Calculations on Zn2GaBiO6 (zinc gallium bismuth oxide) (No. 146) with GGA-PBEsol yield a formation energy of -1.3 eV per atom. With DFT-LDA, we obtain for PbCdGeO4 (No. 26) (+0.8% biaxial strain in the (100) plane) a mean density of states in a window of roughly ±0.4 eV centred on E_F of 0.133 states/eV per atom. With r²SCAN, we obtain for NaCuSe (Cmcm) (at 4 GPa) a wavenumber of the lowest-lying optical phonon at the Brillouin zone centre (negative if imaginary) of 55.57 cm⁻¹, a mean electronic dielectric constant ε_∞ of 6.312 and a n_avg (long-wavelength limit, mean over directions) of 2.512. With r²SCAN, we obtain for LaLuO3 (P-6m2) a mean atomic volume of 20 Å³ per atom. Calculations on ordered RbNa0.5Li0.5ZnO2 (No. 8) with GGA-PBEsol yield an ε_s of 11. With GGA-PBEsol, we obtain for CsKBe2Br6 (Cm) a wavenumber of the lowest-lying optical phonon at the Brillouin zone centre (negative if imaginary) of 10.36 cm⁻¹, a mean electronic dielectric constant ε_∞ of 2.980 and a n_avg (long-wavelength limit, mean over directions) of 1.726. Calculations on intermetallic Pd3Cu5 (No. 65) (+2.4% uniaxial strain along [001], other dimensions held) with GGA-PBEsol (remark: without LO-TO splitting) yield an ω_max(Γ) of 239 cm⁻¹. With MS-PBEl, we obtain for MgGdPtGe2 (magnesium gadolinium platinum germanide) (No. 119) a magnetic moment per atom of 1.4 μB/atom. With GGA-PBEsol, we obtain for intermetallic ZnScZr2 (No. 99) a room-temperature resistivity of 97 micro-ohm cm. Calculations on ordered Zr0.5Ti0.5GeSi (No. 5) with AM05 (remark: doubtful: it includes the strain energy of another functional's geometry) yield a formation energy of -0.6 eV per atom. Calculations on RbKS5 (rubidium potassium sulfide) (No. 8) (at 1.5 GPa) with HSE yield a computed minimum direct band gap of 2.496 eV. Calculations on ordered Cd0.25Hg0.75Se0.5Te0.5 (No. 35) with revM06 yield a computed minimum direct band gap of 1.506 eV. Calculations on zinc-blende CdTe (F-43m) (+2.25% shear strain between [001] and [110]) with HSE yield a computed bandgap of 1.5 eV. When unstrained CdTe (F-43m) is measured, the band gap is 1.47 eV (direct). With CHGNet 0.3.0 (machine-learned potential), we obtain for hcp aluminum a mean atomic volume of 17 Å³ per atom. In the lab, Al (Fm-3m) shows a volume of 16.60 Å³/atom (diffraction). With GGA-PBEsol, we obtain for Fe4AlGe3 (Im-3m) a v_L (polycrystal) of 6.306 km s⁻¹, a S-wave velocity of the polycrystalline material of 3.371 km s⁻¹ and a θ_D^el of 498.1 K. Calculations on AlSiTe3 (No. 162) (on the lattice of InSiTe3) with r²SCAN+rVV10 yield an average nearest-neighbour interatomic distance of 2.563 angstrom and an average nearest-neighbor distance at the 6-coordinate Al site of 2.888 angstrom.